Y2ScAlO6 [P-6m2], at 6 GPa by PBEsol → relative volume variation -3.215 %
CuInSSe [R3m] by LDA → density of states within about 0.2 eV of the Fermi energy 0.460 states/eV per atom, average Fermi velocity 4.350 10⁵ m/s
Ti3SrBa2O9 [Cmmm, orthorhombic] by rigid-ion Morse (force field) → volume per atom 12.6 Å^3/atom
NbSb2 [C2/m, monoclinic] by PBEsol (remark: doubtful) → density of states within about 0.2 eV of the Fermi energy 0.157 states/eV per atom
ZnMg2O3 [P-3m1, trigonal], -1.6% uniaxial deformation along [0001] by HSE06@PBE → calculated bandgap energy 5.12 eV
MnCl2 [P-3m1, trigonal] by MS2 (remark: not the ground state) → magnetization M 1.67 μ_B/atom
Al4PtCoRu2 [Cmmm, orthorhombic] by r²SCAN+rVV10 → density of states within about 0.2 eV of the Fermi energy 0.349 states/eV per atom, near-EF spin polarization 2.20 %, largest local spin magnetic moment μ_spin 0.866 μ_B
In4TeSeS2 [P3m1, trigonal], (0001) in-plane biaxial strain of +0.5% by PET-MAD-S 1.6+D3(BJ) (machine-learned potential) → volume per atom 29.4 Å^3/atom
Al2InSb3 [P3m1, trigonal] by PBE0@PBE → calculated smallest valence-to-conduction band gap at the same k-point 2.172 eV
briartite (FeCu2GeS4), +0.8% uniaxial deformation along [001] by PBE (remark: not the ground state) → unit-cell parameter a 5.318 Å, c-axis lattice parameter 10.65 Å, ρ 4.231 g/cm^3, avg. NN distance rNN 2.302 Å, minimum distance from Fe to its nearest neighbors 2.301 Å, longest Fe bond length in the first coordination shell 2.301 Å; vs experiment: unstrained FeCu2GeS4 (briartite, stannite type, I-42m): a = 5.325, c = 10.53 Å; unstrained FeCu2GeS4 (tetragonal, I-42m): density = 4.26 g/cm³ (X-ray density)
MoWS4 [Pm, monoclinic], (001) in-plane biaxial strain of +0.5% by GFN1-xTB (tight binding) (remark: doubtful) → electron band mass 0.74 m0
PtCu5 [P2/m] by EAM (force field) → frequency of the lowest Γ-point optical mode (negative values denote imaginary frequencies) 75.96 cm⁻¹
cubic perovskite PbCsBr3 by PBE (remark: without LO-TO splitting) → highest-frequency Γ mode without LO–TO splitting 79 cm⁻¹
Ta2Br [C2/m] by PBEsol → bulk elastic modulus 123 GPa
hexagonal CdSe, (11-20) in-plane biaxial strain of +1.6% by PBE → calculated smallest valence-to-conduction band gap at the same k-point 0.422 eV; vs experiment: unstrained CdSe (P63mc): band gap = 1.74 eV (300 K)
InScY2N4 [Cm, monoclinic], +2% biaxial strain in (001), no Poisson relaxation by PBEsol (remark: doubtful) → average electronic part of the relative permittivity 9.675, n_avg (long-wavelength limit, mean over directions) 3.110
Sc2GeSiO7 [Cm] by vdW-DF-cx (remark: doubtful) → orientationally averaged effective hole mass (harmonic average) 2.801 m0
Sr2MgWSe6 [I4/m] by PET-OMAD-S (machine-learned potential) → frequency of the lowest Γ-point optical mode (negative values denote imaginary frequencies) -79.81 cm⁻¹
Zn5MgP [P4/mmm, tetragonal] by PBEsol → ρ 5.704 g/cm^3, avg. NN distance rNN 2.602 Å, unit-cell parameter a 3.857 Å, c-axis lattice parameter 7.477 Å, mean radius of the first coordination shell around the zinc site 2.697 Å
hexagonal LiIO3 by HSE06@PBE → calculated bandgap energy 4.62 eV; vs experiment: band gap = 4.0 eV (room-temperature experimental gap)
VCrS2Se2 [P3m1, trigonal] by r²SCAN+rVV10 → magnetization M 0.16 μ_B/atom
InAl3N4 [P3m1], at 4 GPa by PBE+D4 → calculated bandgap energy 1.49 eV
ZnHgS2 [P3m1, trigonal], +1% biaxial strain in (10-10), no Poisson relaxation by PBE+D3(BJ) (remark: without LO-TO splitting) → highest-frequency Γ mode without LO–TO splitting 320 cm⁻¹
In2AlPAs2 [P3m1] by PBEsol → unit-cell parameter a 4.158 Å, c-axis lattice parameter 10.19 Å, ρ 4.760 g/cm^3, avg. NN distance rNN 2.505 Å